formula; space group; system; experimental value; method; remark; result
YbTlSSe; R3m, no. 160; neutral S-on-Se antisite, 28 atoms per supercell; -; DFT (PBEsol); -; density of states N(E) averaged over approximately EF ± 0.4 eV 1.321 states/eV per atom
In2NSb; R3m, no. 160; (11-20)-oriented surface, 7.8 Å thick film; -; DFT (PBEsol); -; work function φ 4.21 eV
Au2In3Sn; R3m; neutral In interstitial, 24-atom cell, from the pure elements; -; PET-OMAD-S (machine-learned potential); -; formation energy E_f 1.58 eV
Al5InN6; C2/m, no. 12; (0 1 0)-oriented surface, 13.3 Å thick film; -; PBE0@PBE; -; ionisation energy 5.60 eV
MgCd3Zn4O8; P3m1; neutral Cd vacancy, 32-atom cell, from the pure elements; -; PET-OMat-S+D3(BJ) (machine-learned potential); -; formation energy E_f 4.78 eV
ordered ZnS0.2Se0.4Te0.4; R3m, no. 160; (11-20)-oriented surface, 8.3 Å thick film; -; DFT (LDA); -; CBM depth below vacuum 3.95 eV
WMoSe2Te2; P3m1; neutral W-on-Mo antisite, 24-atom cell; -; rev-vdW-DF2; -; "calculated largest gap near EF 0.534 eV; calculated gap between the highest occupied and lowest unoccupied levels 0.534 eV"
dimanganese boride; I4/mcm, no. 140; (1 0 1)-oriented surface, 8.0 Å thick film; -; revPBE; doubtful: it includes the strain energy of another functional's geometry; specific surface energy 3.38 J/m²
ThCu2Si2; P4/nmm, no. 129; (1 0 0)-oriented surface, 4.1 Å thick film; -; DFT (r2SCAN); -; "⟨dNN⟩ 2.452 Å; film thickness (nucleus to nucleus) 2.655 Å; shortest interatomic contact 2.310 Å"
CsRbPbSnCl6; P2/m; -; -; DFT (PBEsol); -; direction-averaged hole mass mh (harmonic mean) 0.191 m_0
ordered Zn0.25Cd0.75Te; P-43m, no. 215; -; -; DFT (PBEsol); -; atomic volume 32.2 Å³/atom
rock-salt strontium monotelluride; -; (1 1 0)-oriented surface, 11.9 Å thick film; SrTe (Fm-3m): electron affinity = 2.4 eV (temperature dependence of conductivity and thermionic emission); DFT (PBE); -; CBM depth below vacuum 2.60 eV
PbGe; F-43m; (110) surface, 11.4 Å film; -; DFT (PBE); doubtful; density of states N(E) averaged over approximately EF ± 0.2 eV 0.235 states/eV per atom
ZrGeTe; P4/nmm, no. 129; -; band gap = 0 eV (tetragonal ZrSiS-type (PbFCl-type), metallic, no gap); hybrid DFT (HSE06); -; calculated band-gap energy 0.00 eV
Al6P2As3Sb; Cm; -; -; DFT (PBE); doubtful: it includes the strain energy of another functional's geometry; formation enthalpy -0.48 eV per atom
LiAl; R-3m; under +2% of biaxial strain in the (111) plane; -; DFT (r2SCAN); -; density of states N(E) averaged over approximately EF ± 0.4 eV 0.141 states/eV per atom
Ge3Si7; R3m; neutral Ge-on-Si antisite (site 2 of 7), 40-atom cell; Si0.70Ge0.30 (alloy, amorphous): optical gap = 1.5 eV (film, hydrogenated amorphous alloy); DFT (PBE); -; "calculated largest gap near EF 0.374 eV; calculated gap between the highest occupied and lowest unoccupied levels 0.374 eV"
Co3Ag; I4/mmm, no. 139; (1 0 0)-oriented surface, 7.4 Å thick film; -; DFT (PBE); -; "density of states N(E) averaged over approximately EF ± 0.2 eV 1.141 states/eV per atom; spin polarization near the Fermi level -75.02 %; largest atomic spin magnetic moment 1.805 μB"
Ni3Al4; C2/m, no. 12; -; -; DFT (PBE); -; "unit-cell edge length a 11.45 Å; b 3.884 Å; cell length c 4.786 Å; mass density 4.650 g/cm^3; ⟨dNN⟩ 2.416 Å; angle between the a and c axes of the conventional cell 107.6 °"
ordered Mg0.25Cd0.25Zn0.5O; Pm, no. 6; -; -; DFT (PBEsol); -; average distance between Zn and its 4 nearest neighbours 1.997 Å
ordered Ge0.5Si0.5O2; P-421m, no. 113; (1 0 0)-oriented surface, 8.7 Å thick film; -; DFT (PBE); -; ionisation energy 8.37 eV
zinc-blende InSb; F-43m; (110) surface, 7.0 Å film; -; DFT (PBE); -; "⟨dNN⟩ 2.867 Å; film thickness (nucleus to nucleus) 5.229 Å; shortest interatomic contact 2.855 Å"
InSb3Se3Te3; P1, no. 1; neutral Se-on-Sb antisite (site 3 of 3), 30 atoms per supercell; -; PBE+D3(BJ); -; "average outward relaxation of the first-neighbor shell around the defect 0.054 Å; greatest distance moved by any host atom 0.274 Å"
ordered In0.25Al0.75N; P3m1, no. 156; (11-20)-oriented surface, 4.8 Å thick film; -; DFT (PBEsol); -; specific surface energy 1.97 J/m²
hcp zinc metal; P63/mmc, no. 194; (10-10)-oriented surface, 6.8 Å thick film; Zn (P63/mmc): work function = 4.4 eV (thermionic emission); DFT (LDA); -; work function φ 4.40 eV
CdI2-type hafnium(IV) selenide; -; -; band gap = 1.13 eV (CdI2 type, indirect, optical absorption); DFT (LDA); -; calculated band-gap energy 0.38 eV
HfZr2CN2; P3m1; Pb substituting for Zr (next to 6 N), 1 in 8; -; DFT (PBEsol); -; "unit-cell edge length a 3.276 Å; cell length c 7.992 Å; average distance from the dopant site to its 6 nearest neighbors 2.455 Å; change in average atomic volume 3.420 %"
Nb2CN; R-3m, no. 166; -; -; SevenNet-0 (machine-learned potential); -; formation enthalpy -0.77 eV per atom
rutile (titanium(IV) oxide); -; -; smallest direct gap = 3.2 eV (rutile); DFT (PBE); -; calculated lowest direct band-gap energy E_dir 1.854 eV
lithium tetrathiophosphate; I-42m, no. 121; neutral vacant S site, 32-atom supercell, referenced to the pure elements; -; r2SCAN+D4; doubtful: it includes the strain energy of another functional's geometry; formation energy E_f 2.04 eV
ordered NiSe0.5S0.5; P3m1, no. 156; -; -; DFT (r2SCAN); -; density of states N(E) averaged over approximately EF ± 0.4 eV 0.654 states/eV per atom
Cu2InScO4; P-3m1, no. 164; neutral vacant Cu site, 32-atom supercell, referenced to the pure elements; -; SevenNet-0 (machine-learned potential); -; formation energy E_f 0.84 eV